Formula & Space group & Case & Theory & Average volume per atom [Å³ per atom] & expt. \\
\hline
anatase titanium dioxide & - & at 4.5 GPa & GFN1-xTB (tight binding) & 9.8 & TiO2 (I41/amd) at ambient pressure: volume = 11.36 Å³/atom (diffraction) \\
magnesium germanium nitride & R3m, rhombohedral & +0.75% biaxial strain in the (0001) plane & GGA-PBE & 12.6 & - \\
alpha-nickel(II) sulfide & P6$_3$/mmc, hexagonal & -0.8% uniaxial strain along [1-100] & LDA & 12.4 & unstrained NiS (P63/mmc): volume = 13.60 Å³/atom (diffraction) \\
CaC2-type barium peroxide & - & - & vdW-DF2 & 18.3 & volume = 16.52 Å³/atom (diffraction) \\
BaZn & Pm-3m & - & GGA-PBE & 35.5 & - \\
L12 zirconium trialuminide & - & - & PW91 & 17.4 & ZrAl3 (I4/mmm): volume = 17.28 Å³/atom (diffraction) \\
BaCd$_2$Sb$_2$ & P$\bar{3}$m1, trigonal & - & LDA & 30.3 & - \\
SrCaMg4Sb4 & C2/m & - & GGA-PBEsol & 28.8 & - \\
ordered AlP$_{0.5}$Sb$_{0.5}$ & P3m1, trigonal & -3% biaxial strain in the (0001) plane & PET-OMat-S (machine-learned potential) & 24.2 & - \\
aluminum antimonide & - & - & PBEsol+SOC & 29.4 & volume = 28.86 Å³/atom (diffraction) \\
wakefieldite (yttrium orthovanadate) & - & - & GGA-PBEsol & 13.1 & volume = 13.28 Å³/atom (diffraction) \\
ScGa$_2$AlN$_4$ & Cmmm, orthorhombic & - & GGA-PBEsol & 9.6 & - \\